Experimentally, undoped AgAlO2 (Pna21) has a band gap of 2.8 eV (powder). Pb incorporated on the Al sublattice in 2H-AgAlO₂ (on 1 of 8 sublattice sites) was studied in N12, where its calculated widest band gap in the vicinity of the Fermi level equals 0.795 eV and its calculated ε(lowest unoccupied) − ε(highest occupied) equals 0.000 eV.
Within SCAN+rVV10, MnN₄H₈Cl₂ [C2/m] is found to have a calculated widest band gap in the vicinity of the Fermi level of 3.000 eV and a calculated ε(lowest unoccupied) − ε(highest occupied) of 3.000 eV.
rhombohedral KNbO₃ was studied in DD-r²SCANH, where its calculated widest band gap in the vicinity of the Fermi level equals 4.388 eV and its calculated ε(lowest unoccupied) − ε(highest occupied) equals 4.388 eV.
Within hybrid DFT (HSE06), a neutral vacant S site in Zn₄STe₃ [Amm2] (simulation box of 32 atoms) is found to have a calculated widest band gap in the vicinity of the Fermi level of 1.828 eV and a calculated ε(lowest unoccupied) − ε(highest occupied) of 1.828 eV.
Within DFT (PBEsol), a sheet of SrGe₂As₂ is found to have a calculated widest band gap in the vicinity of the Fermi level of 0.657 eV and a calculated ε(lowest unoccupied) − ε(highest occupied) of 0.657 eV.
La2Zn2AsSbO2 [P4mm] was studied in TM, where its calculated widest band gap in the vicinity of the Fermi level equals 0.282 eV and its calculated ε(lowest unoccupied) − ε(highest occupied) equals 0.282 eV.
Experiment gives undoped CuInTe2 (I-42d) a band gap of 0.96 eV. Zr incorporated on the In sublattice in chalcopyrite CuInTe₂ (on 1 of 10 sublattice sites) was studied in hybrid DFT (HSE06) (remark: doubtful), where its calculated widest band gap in the vicinity of the Fermi level equals 0.695 eV and its largest atomic spin magnetic moment equals 0.637 μ_B.
Within DSH, MgCdHgS3 [Cm] is found to have a calculated widest band gap in the vicinity of the Fermi level of 2.446 eV and a calculated ε(lowest unoccupied) − ε(highest occupied) of 2.446 eV.
In the lab, undoped Zn3Ta2O8 (C2/c) shows a band gap of 4.5 eV (powder, UV-Vis diffuse reflectance). Within v2-sregTM, Ca incorporated on the Zn sublattice (site 2 of 2) in zinc tantalum oxide Zn₃Ta₂O₈ [C2/c] (on 1 of 6 sublattice sites) is found to have a calculated widest band gap in the vicinity of the Fermi level of 3.650 eV and a calculated ε(lowest unoccupied) − ε(highest occupied) of 3.650 eV.
Experimentally, undoped MgSiAs2 (I-42d) has a band gap of 1.83 eV. Ir incorporated on the Mg sublattice in chalcopyrite MgSiAs₂ (on 1 of 10 sublattice sites) was studied in hybrid DFT (HSE06), where its calculated widest band gap in the vicinity of the Fermi level equals 0.972 eV and its calculated ε(lowest unoccupied) − ε(highest occupied) equals 0.000 eV.
Sn incorporated on the Ga sublattice (site 2 of 6) in a sheet of Ga₆Te₅Se (on 1 of 18 sublattice sites) was studied in hybrid DFT (HSE06), where its calculated widest band gap in the vicinity of the Fermi level equals 1.143 eV and its calculated ε(lowest unoccupied) − ε(highest occupied) equals 0.000 eV.
As measured, BaGa2SiSe6 (trigonal, R3) has a band gap of 2.88 eV. Within hybrid DFT (HSE06), BaGa₂SiSe₆ [P1] is found to have a calculated widest band gap in the vicinity of the Fermi level of 3.169 eV and a calculated ε(lowest unoccupied) − ε(highest occupied) of 3.169 eV.
A neutral Ag vacancy in Cs2AgAs [Cmcm] (32-atom cell) was studied in hybrid DFT (HSE06), where its calculated widest band gap in the vicinity of the Fermi level equals 0.858 eV, its calculated ε(lowest unoccupied) − ε(highest occupied) equals 0.258 eV, its net spin magnetic moment per cell equals 1 μ_B and its largest atomic spin magnetic moment equals 0.239 μ_B.
Within HSEsol, K2Cu4Nb2TeSe7 [Cm] (far pair) is found to have a calculated widest band gap in the vicinity of the Fermi level of 2.190 eV and a calculated ε(lowest unoccupied) − ε(highest occupied) of 2.190 eV.
As measured, undoped MnO2 (β) has a band gap of 0.26 eV (thermal gap from intrinsic conduction, intrinsic conductivity vs temperature). Neutral interstitial F in manganese oxide MnO₂ [Fd-3m] (simulation box of 24 atoms) was studied in DFT (r2SCAN) (remark: not the ground state), where its calculated widest band gap in the vicinity of the Fermi level equals 0.648 eV and its calculated ε(lowest unoccupied) − ε(highest occupied) equals 0.648 eV.
Within DD-RSH-CAM, a neutral Sc vacancy in YScAlInN4 [P2/m] (32-atom cell) (remark: doubtful: a hybrid seldom loses a moment, so this one has probably kept a false state from its start) is found to have a calculated widest band gap in the vicinity of the Fermi level of 2.319 eV, a calculated ε(lowest unoccupied) − ε(highest occupied) of 0.000 eV, a net spin magnetic moment per cell of 0.000 μ_B and a largest atomic spin magnetic moment of 0.010 μ_B.
In the lab, LaNbO4 (C2/c) shows an optical gap of 4.35 eV (from a fit that allows for excitons, at an unstated temperature, by diffuse reflectance, on a powder). Within hybrid DFT (HSE06), Ru substituting for Nb in fergusonite LaNbO4 [C2/c] (25% Ru) (remark: doubtful) is found to have a calculated widest band gap in the vicinity of the Fermi level of 1.856 eV.
chalcopyrite CuBSe2 [I-42d] was studied in DFT (PBEsol), where its calculated widest band gap in the vicinity of the Fermi level equals 1.350 eV and its calculated ε(lowest unoccupied) − ε(highest occupied) equals 1.350 eV.
Within DD-r²SCANH, neutral interstitial H in CsCdN₃O₆ [R3] (simulation box of 33 atoms) is found to have a calculated widest band gap in the vicinity of the Fermi level of 5.043 eV, a calculated ε(lowest unoccupied) − ε(highest occupied) of 5.043 eV, a net spin magnetic moment per cell of 1 μ_B and a largest atomic spin magnetic moment of 0.528 μ_B.
A neutral vacant Mg site in rubidium potassium magnesium hydride RbKMgH₄ [I4mm] (simulation box of 63 atoms) was studied in hybrid DFT (HSE06), where its calculated widest band gap in the vicinity of the Fermi level equals 3.924 eV, its net spin magnetic moment per cell equals 2 μ_B and its largest atomic spin magnetic moment equals 0.333 μ_B.
Within hybrid DFT (HSE06), FrMnSb [P4/nmm] is found to have a calculated widest band gap in the vicinity of the Fermi level of 1.311 eV, a calculated ε(lowest unoccupied) − ε(highest occupied) of 1.311 eV and a largest atomic spin magnetic moment of 4.411 μ_B.
H substituting for O (5-fold site) in YAlO3 [Pnma] (8.33% H) was studied in hybrid DFT (HSE06), where its calculated widest band gap in the vicinity of the Fermi level equals 4.611 eV, its calculated ε(lowest unoccupied) − ε(highest occupied) equals 1.376 eV, its net spin magnetic moment per cell equals 1 μ_B and its largest atomic spin magnetic moment equals 0.109 μ_B.
Within hybrid DFT (HSE06), Se incorporated on the As sublattice (next to 3 Al and 1 In) in indium aluminum arsenide InAl₂As₃ [Cmc2₁] (16.7% Se-doped) is found to have a calculated widest band gap in the vicinity of the Fermi level of 1.375 eV and a calculated ε(lowest unoccupied) − ε(highest occupied) of 0.000 eV.
Within hybrid DFT (HSE06), In incorporated on the Cu sublattice (site 2 of 2) in barium copper oxide BaCu₃O₄ [Cmmm] (on 1 of 12 sublattice sites) (remark: doubtful) is found to have a calculated widest band gap in the vicinity of the Fermi level of 2.052 eV, a calculated ε(lowest unoccupied) − ε(highest occupied) of 0.000 eV, a net spin magnetic moment per cell of 4 μ_B and a largest atomic spin magnetic moment of 0.652 μ_B.
Experimentally, undoped PbSnO3 (Fd-3m) has a band gap of 2.8 eV (powder, UV-vis diffuse reflectance). Cl incorporated on the O sublattice (site 1 of 3) in lead tin oxide PbSnO₃ [C2/c] (on 1 of 24 sublattice sites) was studied in DFT (PBEsol), where its calculated widest band gap in the vicinity of the Fermi level equals 1.212 eV and its calculated ε(lowest unoccupied) − ε(highest occupied) equals 0.000 eV.
Experimentally, undoped SrS (Fm-3m) has a band gap of 4.1 eV. Within PBEsol+D3, a neutral vacant Sr site in B1 SrS (simulation box of 32 atoms) (remark: doubtful: the moment doesn't fit the electron count, so bands are partly filled on this k-mesh) is found to have a calculated widest band gap in the vicinity of the Fermi level of 2.629 eV and a calculated ε(lowest unoccupied) − ε(highest occupied) of 0.000 eV.
Within HSE06+D3(BJ), the indium gallium telluride InGa₃Te₄ [P6₃mc] is found to have a calculated widest band gap in the vicinity of the Fermi level of 0.941 eV and a calculated ε(lowest unoccupied) − ε(highest occupied) of 0.941 eV.
Within r²SCAN+D3(BJ)-ATM, a neutral vacant At site (2-fold site) in HfAt₄ [P-1] (simulation box of 30 atoms) is found to have a calculated widest band gap in the vicinity of the Fermi level of 1.005 eV and a calculated ε(lowest unoccupied) − ε(highest occupied) of 0.678 eV.
Within hybrid DFT (HSE06), Fr2AgBiCl6 [Fm-3m] is found to have a calculated widest band gap in the vicinity of the Fermi level of 2.885 eV and a calculated ε(lowest unoccupied) − ε(highest occupied) of 2.885 eV.
Experimentally, Si0.5Ge0.5 (alloy, amorphous) has an optical gap of 1.45 eV (film, hydrogenated a-Si,Ge:H, about 50 at.% Ge, glow discharge, Tauc plot). SiGe [P-6m2] was studied in GW (G₀W₀@r²SCAN), where its calculated widest band gap in the vicinity of the Fermi level equals 0.844 eV and its calculated ε(lowest unoccupied) − ε(highest occupied) equals 0.844 eV.
As measured, undoped Sb2S3 (stibnite, Pnma) has a band gap of 1.72 eV. Within HSE06+D3(BJ), Si incorporated on the Sb sublattice (site 1 of 2) in Sb₂S₃ [P2₁/c] (on 1 of 16 sublattice sites) is found to have a calculated widest band gap in the vicinity of the Fermi level of 1.597 eV, a calculated ε(lowest unoccupied) − ε(highest occupied) of 1.597 eV, a net spin magnetic moment per cell of 1 μ_B and a largest atomic spin magnetic moment of 0.247 μ_B.
Within DD-r²SCANH, the cesium barium tin sulfide Cs₂BaSn₂S₄ [C2/m] is found to have a calculated widest band gap in the vicinity of the Fermi level of 1.900 eV and a calculated ε(lowest unoccupied) − ε(highest occupied) of 1.900 eV.